Computed values

compound & space group & functional & V/N [A^3/atom] & lab value \\
\hline
Sr₃As₄ & #43 & PET-OMat-S (machine-learned potential) & 29 & volume = 28.30 Å³/atom (diffraction) \\
face-centered cubic palladium & - & PBEsol & 15 & volume = 14.75 Å³/atom (diffraction) \\
NbW3Se7S & Pm & rev-vdW-DF2 & 21 & - \\
CoCu₂ & #225 & PBE & 14 & - \\
Li₂Al₂Si₃GeO₁₂ & #1 & SevenNet-0 (machine-learned potential) & 10 & - \\
PdPt₃Al₃Ge & #1 & PBEsol & 15 & - \\
chalcopyrite cadmium germanium arsenide & - & LDA & 25 & - \\
HgP₄ & #14 & PBEsol & 21 & - \\
rutile-type ruthenium oxide & - & r²SCAN & 10 & volume = 10.46 Å³/atom (diffraction) \\
In₂PAs & #156 & GFN1-xTB (tight binding) & 27 & - \\
yttrium niobate & #13 & MACE-MPA-0 (machine-learned potential) & 13 & YNbO4 (C2/c): volume = 12.36 Å³/atom (diffraction) \\
ZrAl & #123 & PBE & 19 & - \\
Sn₃MgO₄ & #2 & r²SCAN & 18 & - \\
Fe2PtNiB2 & Fmm2 & PBE & 10 & - \\
tetragonal BaFe2As2 & I4/mmm & MACE-MPA-0 (machine-learned potential) & 20 & volume = 20.43 Å³/atom (293 K, diffraction) \\
BaCaZr₂O₆ & #121 & MACE-MPA-0 (machine-learned potential) & 14 & - \\
Hf₃Mo₂WN₆ & #189 & PBEsol & 11 & - \\
VMoN₂ & #187 & PET-MAD-S 1.6 (machine-learned potential) & 9 & - \\
ZB indium(III) phosphide & - & LDA & 25 & volume = 25.03 Å³/atom (diffraction) \\
AuIn₂Sn₂ & #12 & PET-OMAD-S (machine-learned potential) & 24 & - \\
Hg₃Zn₃Te₂SSe₃ & #157 & PBE & 28 & - \\
WMo & #65 & PET-OMat-S (machine-learned potential) & 16 & - \\
Hf₄ZrS₁₀ & #12 & SevenNet-0+D3(BJ) (machine-learned potential) & 22 & - \\
Ta2NbN3 & P-62m & PBE & 11 & - \\
YCo₃Ni₂ & #65 & MACE-MPA-0 (machine-learned potential) & 14 & - \\
GeSiN₂O & #8 & PBE & 13 & - \\
NiCu & #12 & MACE-MPA-0 (machine-learned potential) & 11 & - \\
WMoSe₂Te₂ & #6 & PBE+D3(BJ) & 22 & - \\
simple cubic Se & Pm-3m & LDA & 21 & Se (P21/c): volume = 29.25 Å³/atom (150 K, diffraction) \\
SnSi₂Ge₃C₆ & #8 & PET-OMAD-S (machine-learned potential) & 12 & - \\
strontium hafnate & #127 & r²SCAN & 14 & - \\
Ga4SbAs2P & P-42m & PET-OMat-S (machine-learned potential) & 25 & - \\